r2SCAN, harmonic run on Ir2ZnAl in Fm-3m, element: Zn finished: root-mean-square displacement of Zn along one axis at 298 K by r2SCAN = 0.064 Å
r2SCAN+rVV10 run on orthorhombic LiBeSb in #62 finished: formation energy = -0.27 eV/atom
r2SCAN+rVV10 with independent particles and HSE06's gap run on hexagonal Hg₃AsSe₄Br in #186 finished: electronic permittivity by independent particles = 8.09, spread of the onset of absorption between polarisations = 0.28 eV, limiting solar efficiency of a film 500 nm thick = 15.7 %, absorption coefficient at 589 nm = 0.00 per μm
r2SCAN+D4 run on rhombohedral HgTi(BO₃)₂ in #148 finished: static dielectric constant = 18.5
r2SCAN, of the electrons alone, at long wavelengths run on Na2S in R3m finished: birefringence = 0.016, refractive index = 1.838
HSE06 run on α-quartz SiO₂ finished: calculated least direct gap = 8.08 eV [experiment: SiO2 (P42/mnm): optical gap = 8.75 eV (single crystal, 290 K, optical absorption threshold)]
an independent-particle absorption spectrum (r2SCAN+rVV10, shifted to HSE06's gap) run on monoclinic MoO₂Br₂ in #9 finished: birefringence at 589 nm = 1.344, refractive index at 589 nm = 3.05, calculated height of the onset of absorption above the band gap = 0.17 eV
r2SCAN's bands with HSE06's correction to the gap (with spin-orbit coupling) run on spinel CdAl2O4 in Fd-3m, temperature: 600, carriers: holes, doping: 19 finished: calculated band gap with spin-orbit coupling = 4.50 eV
r2SCAN, of the electrons alone, at long wavelengths run on monoclinic CsSbS₂ in #15 finished: birefringence = 0.724
r²SCAN run on rhombohedral BaCu₂Ga in #166 finished: magnetic moment = 0.00 μB/atom
r2SCAN+rVV10 run on rhombohedral LuYO₃ in #161 finished: volume = 13.9 Å³/atom
r2SCAN+rVV10 run on FeOCl-type ZrNBr finished: electron effective mass = 0.53 m_e
r2SCAN+D4 run on orthorhombic SiPCl in #31 finished: magnetic moment = 0.00 μB/atom
HSE06+D3 run on Li2(NH2)Br in Pmmn finished: calculated least direct gap = 5.08 eV, density = 2.55 g/cm³, energy above competing phases = 32 meV/atom
r2SCAN+rVV10 run on orthorhombic Ga₄SnTeSe₃ in #62 finished: static permittivity behind the polarons = 11.7
r2SCAN+rVV10, from the optical spectrum run on Ni2SbTe in P-6m2 finished: plasma energy of the free electrons = 5.47 eV
r2SCAN+rVV10 run on MoReTe2 in Pm finished: highest plasma frequency = 3.29 eV, ratio of the highest to the middle plasma frequency = 8.8
r2SCAN+rVV10 run on trigonal RbNaCd₂Sb₂ in #164 finished: volume = 30.4 Å³/atom
r²SCAN run on Ti2TcIn in P4/mmm finished: volume = 16.8 Å³/atom
r2SCAN+D4 run on monoclinic Hg₂O₂·H₂O in #4 finished: density = 7.92 g/cm³, energy above competing phases = 41 meV/atom
r2SCAN+rVV10 run on monoclinic Li₃InCl₆ finished: volume = 20.4 Å³/atom
r2SCAN+rVV10 run on orthorhombic NaPbBi in #65 finished: volume = 28.8 Å³/atom
HSE06 run on triclinic KAlAs₂O₇ in #2 finished: calculated band gap = 5.50 eV
r²SCAN run on KZn(CO3)F in P-6 (remark: without LO-TO splitting) finished: highest zone-center phonon = 1451 cm-1